Computed values

Within HSE06 hybrid DFT, half-Heusler titanium cobalt antimonide (111) (Ti termination above Co, from the bulk band edges) is found to have an ionisation energy of 4.31 eV.

Ag<sub>2</sub>ZnSiS<sub>4</sub> (011) (Pc) (a half layer of Ag termination above Ag and S, from the bulk band edges) was studied in HSE06 hybrid DFT, where its ionisation energy equals 6.32 eV.

Within r²SCAN+rVV10, the (001) surface of SrLaBi2S6 (P21/c) (ending in Bi (out of BiS) over S, S (out of BiS) and Sr, from the bulk band edges) is found to have an ionisation energy of 4.16 eV.

Cd<sub>2</sub>TeSe (01-18) (R3m) (Cd<sub>2</sub>TeSe termination above Cd<sub>2</sub>TeSe, from the bulk band edges) was studied in r²SCAN+rVV10, where its ionisation energy equals 5.49 eV.

A (010) slab of matteuccite (NaHSO<sub>4</sub>·H<sub>2</sub>O) (HO termination above H, from the bulk band edges) was studied in r2SCAN meta-GGA, where its ionisation energy equals 7.78 eV.

A (112) slab of Hf<sub>2</sub>Pt<sub>2</sub>InSb (hafnium platinum indium antimonide) (I-42d) (InSb termination above 2 Pt, from the bulk band edges) was studied in r2SCAN meta-GGA, where its ionisation energy equals 4.73 eV.

Within r2SCAN meta-GGA, lanthanum yttrium sulfide (10-1) (P2<sub>1</sub>/m) (S (out of LaS) termination above S, Y, La (out of LaS) and S, from the bulk band edges) is found to have an ionisation energy of 6.13 eV.

A (01-12) slab of GaCr<sub>3</sub>HfSe<sub>8</sub> (gallium chromium hafnium selenide) (R3m) (2 Se termination above CrSe<sub>2</sub>, from the bulk band edges) was studied in r2SCAN meta-GGA, where its ionisation energy equals 5.73 eV.

Within r²SCAN+U, a (101) slab of GdTi<sub>2</sub>O<sub>5</sub> (gadolinium titanium oxide) (Pbam) (Ti termination above GdO<sub>2</sub>, pattern: 2 of 2 that end so, from the bulk band edges) is found to have an ionisation energy of 3.18 eV.

Within HSE06 hybrid DFT, SBN50 (211) (P4/mmm) (a half layer of O termination above 2 Nb, from the bulk band edges) is found to have an ionisation energy of 7.45 eV.

Within r²SCAN+U, a (011) slab of ZnNi<sub>4</sub>O<sub>5</sub> (zinc nickel oxide) (Immm) (a half layer of Zn termination above O, from the bulk band edges) is found to have an ionisation energy of 4.99 eV.

A (100) slab of cavoite (CaV<sub>3</sub>O<sub>7</sub>) (Ca termination above 2 O, O and 2 V, from the bulk band edges) was studied in r²SCAN+U, where its ionisation energy equals 3.28 eV.

Within r2SCAN meta-GGA, a (010) slab of BaCaGaF<sub>7</sub> (barium calcium gallium fluoride) (P2/c) (a half layer of F termination above 2 F, from the bulk band edges) is found to have an ionisation energy of 9.10 eV.

Within HSE06 hybrid DFT, calcium stannate (101) (Imma) (O termination above Sn<sub>2</sub>O<sub>2</sub>, from the bulk band edges) is found to have an ionisation energy of 6.87 eV. Experiment gives CaSnO3 (Pnma) an ionisation energy of 8.207 eV (film, 17 nm, in situ UPS).

Within r²SCAN+U, a (001) slab of BaMn<sub>2</sub>O<sub>3</sub> (barium manganese oxide) (Immm) (Mn termination above O, from the bulk band edges) is found to have an ionisation energy of 3.76 eV.

Within HSE06 hybrid DFT, B3 aluminum phosphide (110) (AlP termination above AlP, from the bulk band edges) is found to have an ionisation energy of 6.19 eV.

Within r²SCAN+rVV10, Sb<sub>4</sub>Se<sub>3</sub>S<sub>3</sub> (010) (Pmc2<sub>1</sub>) (S termination above Sb, S, Se and Sb, from the bulk band edges) is found to have an ionisation energy of 6.14 eV.

A (100) slab of Ba<sub>2</sub>TmInSe<sub>5</sub> (barium thulium indium selenide) (Cmc2<sub>1</sub>) (a half layer of Ba<sub>2</sub>TmInSe<sub>5</sub> termination above Ba<sub>2</sub>TmInSe<sub>5</sub>, from the bulk band edges) was studied in r²SCAN+rVV10 (remark: 4f levels left out), where its ionisation energy equals 5.03 eV.

RbCd(CO<sub>3</sub>)F (0001) (P-6m2) (RbF termination above CdCO<sub>3</sub>, from the bulk band edges) was studied in r2SCAN meta-GGA, where its ionisation energy equals 4.25 eV.

Within r2SCAN meta-GGA, SnSiF<sub>6</sub> (100) (Fm-3m) (F termination above SnSiF<sub>4</sub>, from the bulk band edges) is found to have an ionisation energy of 8.42 eV.

Within r2SCAN meta-GGA, a (130) slab of pinchite (Hg<sub>5</sub>O<sub>4</sub>Cl<sub>2</sub>) (Cl termination above HgO<sub>2</sub>, from the bulk band edges) is found to have an ionisation energy of 6.55 eV.

Within r2SCAN meta-GGA, Ba<sub>3</sub>In<sub>2</sub>O<sub>5</sub>F<sub>2</sub> (105) (I4/mmm) (a half layer of BaIn<sub>2</sub>O<sub>2</sub> termination above Ba, from the bulk band edges) is found to have an ionisation energy of 3.40 eV.

manganese antimony telluride (001) (C2/m) (Te termination above Sb, from the bulk band edges) was studied in r²SCAN+rVV10, where its ionisation energy equals 4.57 eV.

Within HSE06 hybrid DFT, Ag<sub>3</sub>VSe<sub>3</sub>S (02-21) (R3m) (V termination above S, from the bulk band edges) is found to have an ionisation energy of 4.90 eV.